Simulation summary

1. gold (Au), at a pressure of 2 GPa: EAM (force field) volume per atom 16.7 Å^3/atom [observed: Au (Fm-3m) at ambient pressure: volume = 16.88 Å³/atom (293 K, diffraction)]
2. ordered Cd0.5Zn0.5Te (space group P3m1): PET-OMAD-S (machine-learned potential) volume per atom 31.1 Å^3/atom
3. RbCaBr2I (space group Pmma), +2.4% uniaxial strain along [001]: PET-OMat-S+D3(BJ) (machine-learned potential) volume per atom 39.4 Å^3/atom
4. SnSiGeO6 (space group P1), -4.5% biaxial strain parallel to (001): PET-OMat-S (machine-learned potential) volume per atom 14.2 Å^3/atom
5. CoCu3 (space group I4/mmm): EAM (force field) volume per atom 11.6 Å^3/atom
6. L12 TiCo3: SCAN (remark: doubtful) volume per atom 11.6 Å^3/atom [observed: volume = 11.80 Å³/atom (diffraction)]
7. BaLa2TiO6 (space group R32): r2SCAN volume per atom 17.8 Å^3/atom
8. In4TeSe2S (space group P3m1): SevenNet-l3i5+D3(BJ) (machine-learned potential) volume per atom 30.4 Å^3/atom
9. Ta3IrO8 (space group P2/m): LDA volume per atom 11.2 Å^3/atom
10. ordered Sc0.5In0.5N (space group R-3m), +2% biaxial strain parallel to (10-10): PBE volume per atom 12.8 Å^3/atom
11. Y2InN3 (space group P-3m1): PET-MAD-S 1.6 (machine-learned potential) volume per atom 13.9 Å^3/atom
12. ordered MoS0.5Se1.5 (space group P3m1), +2% biaxial strain parallel to (0001): r²SCAN+D3(BJ) volume per atom 20.4 Å^3/atom